First-principles data

* Sc4Li4Te7Se in R3m: LDA (remark: doubtful: the gap is so narrow that the bands may be inverted) mh* (harmonic average over directions) 0.232 m₀
* triclinic C46H26Br6N8O12 in P-1, triclinic: vdW-DF2 (remark: doubtful) mh* (harmonic average over directions) 6.872 m₀
* monoclinic Ba2Bi2O5 in P2_1/c, monoclinic: PBEsol mh* (harmonic average over directions) 1.351 m₀
* cadmium chloride, 2D form: PBEsol (remark: doubtful) mh* (harmonic average over directions) 0.997 m₀
* YSb2O4Cl in P4/mmm: MGGAC mh* (harmonic average over directions) 0.792 m₀
* monoclinic Pt2Se6Ti in C2/m, monoclinic: r2SCAN+rVV10 mh* (harmonic average over directions) 0.554 m₀
* Ga5AlP4Sb2 in Pmm2: PBEsol (remark: doubtful: the gap is so narrow that the bands may be inverted) mh* (harmonic average over directions) 0.236 m₀
* monoclinic AuSbTe in C2/c, monoclinic: HISS (remark: doubtful) mh* (harmonic average over directions) 0.260 m₀
* monoclinic indium monoselenide in C2/m, monoclinic, -1.5% biaxial strain in the (100) plane, other dimensions held: TASK mh* (harmonic average over directions) 0.345 m₀; vs experimental value: unstrained InSe (3-layer polytype, R3m): hole mass 0.73 m_e (in the basal plane, photoluminescence of acceptor levels)
* double perovskite strontium aluminum niobate, -3% biaxial strain in the (001) plane: PBEsol (remark: doubtful) mh* (harmonic average over directions) 1.138 m₀
* tetragonal AsKMgO4 in I-4, tetragonal: r²SCAN mh* (harmonic average over directions) 5.596 m₀, Hill shear modulus 11.65 GPa, Young's modulus (Voigt–Reuss–Hill average) 32.13 GPa, stiffness matrix element C11 80.54 GPa, stiffness matrix element C12 27.95 GPa
* Al4CO4 in Cmc21, +6.75% shear strain between [010] and [100]: LDA (remark: doubtful) mh* (harmonic average over directions) 4.491 m₀
* monoclinic KPb2Rb3Zn2 in Pm, monoclinic, -2.25% biaxial strain in the (001) plane, other dimensions held: GLLB-SC mh* (harmonic average over directions) 1.459 m₀
* monoclinic O9P2Ti2 in P2_1/c, monoclinic, -1.6% uniaxial strain along [010]: LDA (remark: doubtful) mh* (harmonic average over directions) 6.189 m₀
* hexagonal zinc telluride in P6_3mc, hexagonal, -1.6% biaxial strain in the (10-10) plane: PBEsol mh* (harmonic average over directions) 0.237 m₀, energy relative to the unstrained structure 4.585 meV/atom, mean in-plane stress (negative in compression) -1.581 GPa; vs experimental value: unstrained ZnTe (phase not stated): hole mass 0.6 m_e (weighted average)
* Y4OTe5 in C2/m: r²SCAN (remark: doubtful: it relaxed to a cell whose proportions differ from the given one's by over 8%) mh* (harmonic average over directions) 0.353 m₀
* monoclinic N2OTaY in P2_1/c, monoclinic: PBEsol (remark: doubtful) mh* (harmonic average over directions) 2.538 m₀
* rhombohedral AuLuO2 in R-3m, rhombohedral: vdW-DF-C09 mh* (harmonic average over directions) 0.485 m₀, Hill shear modulus 25.28 GPa, Young's modulus (Voigt–Reuss–Hill average) 71.32 GPa, stiffness matrix element C11 185.7 GPa, stiffness matrix element C12 70.17 GPa
* zinc metasilicate ilmenite, +2.4% uniaxial strain along [0001]: PBEsol (remark: doubtful) mh* (harmonic average over directions) 2.967 m₀
* MgCdZnHgTe4 in Pmm2, +2% uniaxial strain along [010]: mBJ mh* (harmonic average over directions) 0.342 m₀
* MgCdZn2S4 in R3m: PBEsol mh* (harmonic average over directions) 0.502 m₀
* orthorhombic ordered In0.2Al0.8N in Imm2, orthorhombic: r²SCAN (remark: doubtful) mh* (harmonic average over directions) 1.111 m₀
* tetragonal Mn4Si7 in P-4c2, tetragonal, +1.6% uniaxial strain along [001]: PBEsol mh* (harmonic average over directions) 1.987 m₀, energy relative to the unstrained structure 3.203 meV/atom, longitudinal stress in uniaxial tension (+) or compression (−) 5.466 GPa
* trigonal AlAs2In2P in P3m1, trigonal: optB88-vdW mh* (harmonic average over directions) 0.111 m₀